Calculated properties

Task: estimate the HSE06 + SOC result for electrons in AgMg2AlSe4 in I-42m.
Answer: Seebeck coefficient at 300 K (doping 1e+18 per cm³) -282 μV/K, Seebeck coefficient at 300 K (doping 1e+19 per cm³) -113 μV/K and Seebeck coefficient at 300 K (doping 1e+20 per cm³) -29 μV/K

Task: estimate the r2SCAN meta-GGA result for SrBiO₃ in C2/c, #15.
Answer: highest polar longitudinal frequency 587 cm-1

Q: What does r2SCAN + SOC give for holes in Ca2MgWN4 in Pmn21?
A: The Seebeck coefficient at 900 K (doping 1e+18 per cm³) is 780 μV/K, the Seebeck coefficient at 900 K (doping 1e+19 per cm³) is 582 μV/K, the Seebeck coefficient at 900 K (doping 1e+20 per cm³) is 384 μV/K and the Seebeck coefficient at 900 K (doping 1e+21 per cm³) is 195 μV/K.

Task: estimate the PBEsol + SOC result for BaPtSb in P6̄m2, #187.
Answer: highest phonon energy 23 meV

Task: estimate the r2SCAN + SOC result for holes in Sr3In(BO3)3 in R-3 (remark: The holes are so heavy that they may hop rather than move in bands, which the calculation assumes).
Answer: Seebeck coefficient at 600 K (doping 1e+18 per cm³) 842 μV/K, Seebeck coefficient at 600 K (doping 1e+19 per cm³) 644 μV/K, Seebeck coefficient at 600 K (doping 1e+20 per cm³) 445 μV/K and Seebeck coefficient at 600 K (doping 1e+21 per cm³) 243 μV/K

Task: estimate the r2SCAN meta-GGA result for cubic Gd₂O₃.
Answer: mean linear thermal expansion (100 K) 2.6 ppm/K, mean linear thermal expansion (200 K) 5.4 ppm/K, mean linear thermal expansion (300 K) 6.7 ppm/K, mean linear thermal expansion (400 K) 7.3 ppm/K, mean linear thermal expansion (500 K) 7.6 ppm/K and mean linear thermal expansion (700 K) 7.9 ppm/K
In the lab, Gd2O3 (Ia-3) shows a linear thermal expansion coefficient of 10.5 10⁻⁶/K (293 to 1273 K).

Task: estimate the r2SCAN+U result for Rb2NiF4 in I4/mmm.
Answer: isochoric specific heat at 298 K 0.518 J/(g K)

Q: What does r2SCAN meta-GGA give for Cu₆TaNbS₈ in P4̄m2, #115?
A: The refractive indices for light polarised (across c) is 2.442 and the refractive indices for light polarised (along c) is 2.443.

Q: What does r2SCAN+U give for MnSO₄ in Pmn2₁, #31 (at 300 K)?
A: The lattice thermal conductivity is 2.8 W/(m K), the isotopically pure lattice thermal conductivity is 2.8 W/(m K), the lattice thermal conductivity in 100 nm grains is 2.3 W/(m K), the lattice thermal diffusivity is 1.2 mm²/s, the isochoric heat capacity is 2.37 MJ/(m³ K) and the heat capacity weighted anharmonic linewidth percent of frequency is 2.8.

Q: What does r2SCAN+rVV10 and r2SCAN give for Sr₄Te₃Se in P2/c, #13?
A: The hole Frohlich coupling is 1.74, the hole polaron binding is 38 meV, the hole polaron mass is 0.69 m_e and the mean longitudinal polar phonon is 21 meV.

Task: estimate the r2SCAN meta-GGA result for AgMn(SeO₄)₂ in C2/m, #12 (remark: has imaginary modes; may be too low, without LO-TO splitting).
Answer: highest phonon frequency 939 cm-1

Task: estimate the r2SCAN meta-GGA result for YCuF₅ in C2/c, #15 (at 300 K).
Answer: median speed (heat carriers along the worst direction) 1.8 km/s and median lifetime (heat carriers along the worst direction) 2.1 ps

Task: estimate the r2SCAN meta-GGA result for Cs2HfGe3O9 in P63/m.
Answer: nearest neighbours (Ge–O) 1.72 Å, nearest neighbours (Hf–O) 2.08 Å and nearest neighbours (Cs–O) 3.14 Å

Q: What does r2SCAN+rVV10 give for Ga2AlSb3 in I-4m2 (at 600 K)?
A: The lattice thermal conductivity within one 100 nm grain (a) is 5.8 W/(m K), the lattice thermal conductivity within one 100 nm grain (b) is 5.8 W/(m K) and the lattice thermal conductivity within one 100 nm grain (c) is 3.6 W/(m K).

Q: What does HSE06 hybrid DFT give for B 1s core electrons in AlB2-type MgB₂?
A: The binding energy from the Fermi level is 186.18 eV.

Q: What does r2SCAN+U give for BiCoSeO₆ in P3̄1c, #163 (at 600 K)?
A: The lattice thermal conductivity is 3.9 W/(m K), the isotopically pure lattice thermal conductivity is 4.0 W/(m K), the lattice thermal conductivity in 100 nm grains is 3.5 W/(m K), the lattice thermal diffusivity is 1.2 mm²/s, the isochoric heat capacity is 3.26 MJ/(m³ K) and the heat capacity weighted anharmonic linewidth percent of frequency is 2.2.

Task: estimate the r2SCAN meta-GGA result for Cu₂InGaS₄ in I4̄2m, #121.
Answer: vibrational free energy (50 K) 37 meV/atom, vibrational free energy (100 K) 33 meV/atom, vibrational free energy (200 K) 16 meV/atom, vibrational free energy (298 K) -12 meV/atom, vibrational free energy (600 K) -138 meV/atom and vibrational free energy (1000 K) -364 meV/atom

Q: What does r2SCAN meta-GGA give for KH₄C₂PO₆ in P2₁, #4?
A: The mean on site force constant (K) is 38 N/m, the mean on site force constant (H) is 201 N/m, the mean on site force constant (C) is 858 N/m, the mean on site force constant (P) is 1051 N/m and the mean on site force constant (O) is 424 N/m.

Task: estimate the r2SCAN meta-GGA result for Ba₃AlHO₄ in Pnma, #62.
Answer: energy of formation -2.7 eV/atom

Q: What does r2SCAN and HSE06 give for SrCuIrO6 in C2 (remark: signs depend on the cell's orientation)?
A: The piezoelectric strain coefficient (d34) is -10.4 pC/N and the piezoelectric strain coefficient (d36) is 0.8 pC/N.

Q: What does r2SCAN+rVV10 give for AgGaGeSe₄ in I4̄, #82?
A: The energy of formation is -0.4 eV/atom.

Q: What does r2SCAN+rVV10 give for ScSiSe₃ in R3̄, #148 (remark: without LO-TO splitting)?
A: The top optical phonon is 571 cm-1.

Q: What does r2SCAN meta-GGA give for LuP₃O₉ in Cc, #9?
A: The elastic constant (C44) is 35.2 GPa, the elastic constant (C55) is 29.5 GPa, the elastic constant (C66) is 41.6 GPa, the elastic constant (C15) is -18.0 GPa, the elastic constant (C25) is -3.5 GPa and the elastic constant (C35) is -3.5 GPa.

Q: What does HSE06 hybrid DFT give for electrons in KDyS2 in R-3m?
A: The Seebeck coefficient at 600 K (doping 1e+18 per cm³) is -622 μV/K, the Seebeck coefficient at 600 K (doping 1e+19 per cm³) is -424 μV/K, the Seebeck coefficient at 600 K (doping 1e+20 per cm³) is -232 μV/K and the Seebeck coefficient at 600 K (doping 1e+21 per cm³) is -81 μV/K.

Q: What does r2SCAN+U give for Ag2CuMnO4 in P2/m?
A: The nearest neighbours (Mn–O) is 1.90 Å, the nearest neighbours (Cu–O) is 1.98 Å and the nearest neighbours (Ag–O) is 2.04 Å.

Q: What does r2SCAN+rVV10 give for La₄N₂Te₃ in C2/m, #12 (at 600 K)?
A: The frequency below which heat is carried in 100 nm grains (50%) is 52 cm-1 and the frequency below which heat is carried in 100 nm grains (90%) is 380 cm-1.

Task: estimate the r2SCAN+U result for ZnMn(SeO₄)₂ in I4̄m2, #119 (remark: without LO-TO splitting).
Answer: top optical phonon 882 cm-1

Q: What does r2SCAN + SOC give for SrAuScSe₃ in P2₁/m, #11 (remark: The undoped crystal's own electrons and holes change the coefficient by 10 μV/K or more up to 10¹⁹ per cm³ at 300 K, up to 10²⁰ at 600 K and up to 10²⁰ at 900 K, and the second set's often at heavier doping and lower temperature too. Those values, of which some even have their sign reversed, hang on the gap, and on giving electrons and holes the same relaxation time. r2SCAN usually makes a gap too narrow. HSE06 gives these bands a gap of 0.50 eV)?
A: The undoped Seebeck coefficient (third, 300 K) is -10 μV/K, the undoped Seebeck coefficient (third, 600 K) is 23 μV/K and the undoped Seebeck coefficient (third, 900 K) is 8 μV/K.

Q: What does r2SCAN+rVV10 give for Sn₂TeAt₂ in R3̄m, #166?
A: The vibrational free energy (50 K) is 10 meV/atom, the vibrational free energy (100 K) is -2 meV/atom, the vibrational free energy (200 K) is -41 meV/atom, the vibrational free energy (298 K) is -92 meV/atom, the vibrational free energy (600 K) is -295 meV/atom and the vibrational free energy (1000 K) is -623 meV/atom.

Q: What does r2SCAN + SOC give for holes in R-Nb₂O₅ in C2/m, #12?
A: The Seebeck coefficient at 300 K (doping 1e+18 per cm³) is 673 μV/K, the Seebeck coefficient at 300 K (doping 1e+19 per cm³) is 475 μV/K, the Seebeck coefficient at 300 K (doping 1e+20 per cm³) is 280 μV/K and the Seebeck coefficient at 300 K (doping 1e+21 per cm³) is 118 μV/K.

Q: What does r2SCAN meta-GGA give for BiScO4 in P2/c (at 300 K)?
A: The median free path (heat carriers) is 83 nm, the median speed (heat carriers) is 2.8 km/s and the median lifetime (heat carriers) is 24 ps.

Q: What does r2SCAN meta-GGA give for Ag₂MoTe₄O₁₂ in C2/c, #15?
A: The volume is 15 Å³/atom.
Measurements on Ag2MoTe4O12 (C2/c) find a volume of 14.84 Å³/atom (293 K, diffraction).